Calculated properties

crystal, symmetry, theory, MLIP-relaxed volume (no DFT relaxation) [Å³/atom], energy of formation ΔEf from a machine-learned interatomic potential at the geometry optimized with that potential rather than DFT [eV/atom], "MLP-predicted formation energy with respect to competing phases for a structure relaxed by the MLP only, without DFT [meV/atom]", measured
Ca1 Cl2, "Fm-3m, cubic", "a learned potential, on a structure that the potential relaxed and DFT didn't", 24.57, -2.738, 35, "Ca1 Cl2 (Pnnm): volume = 28.09 Å³/atom (diffraction), formation enthalpy = -795.4 kJ/mol (quoted from a thermochemical compilation)"
Pt3AlO2, P-3m1, "a learned potential, on a structure that the potential relaxed and DFT didn't", 11.85, -1.402, 128, -
Li2 Se1, "P4/nmm, tetragonal", "a learned potential, on a structure that the potential relaxed and DFT didn't", 16.50, -1.390, 74, "Li2 Se1 (Fm-3m): volume = 18.05 Å³/atom (diffraction), formation enthalpy = -434.1 kJ/mol (298.15 K)"
Al8 Fe7 Mg2 Zn3, "P4/mmm, tetragonal", "a learned potential, on a structure that the potential relaxed and DFT didn't", 13.21, -0.174, 52, -
MoTeO6, Pn-3, "a learned potential, on a structure that the potential relaxed and DFT didn't", 12.10, -1.371, 103, -
ZrRuP2, P21, "a learned potential, on a structure that the potential relaxed and DFT didn't", 15.45, -0.822, 270, -
MgH10CO8, "P-1, triclinic", "a learned potential, on a structure that the potential relaxed and DFT didn't", 7.86, -1.397, 24, -
ScMnAl2, Cmcm, "a learned potential, on a structure that the potential relaxed and DFT didn't", 17.20, -0.317, 93, -
Hf3 N4, "C2/m, monoclinic", "a learned potential, on a structure that the potential relaxed and DFT didn't", 13.11, -1.779, 9, Hf3 N4 (I-43d): volume = 10.75 Å³/atom (diffraction)
Mo2 O5, "C2/c, monoclinic", "a learned potential, on a structure that the potential relaxed and DFT didn't", 11.37, -1.947, 42, -
Bi1 Nb1 O4, "P63, hexagonal", "a learned potential, on a structure that the potential relaxed and DFT didn't", 17.49, -2.042, 198, Bi1 Nb1 O4 (P-1): volume = 13.55 Å³/atom (diffraction)
Be2 O8 Si3, "P-4, tetragonal", "a learned potential, on a structure that the potential relaxed and DFT didn't", 9.77, -3.038, 147, -
Mg1 Mn3 P2, "P4/nmm, tetragonal", "a learned potential, on a structure that the potential relaxed and DFT didn't", 13.82, -0.491, 95, -
Al2 S5 Y5, "P4/mmm, tetragonal", "a learned potential, on a structure that the potential relaxed and DFT didn't", 21.33, -1.843, 105, -
BiAlTe3, Pmm2, "a learned potential, on a structure that the potential relaxed and DFT didn't", 33.64, -0.315, 66, -
Al5 K1 P4 Te2, "I-4m2, tetragonal", "a learned potential, on a structure that the potential relaxed and DFT didn't", 23.73, -0.791, 40, -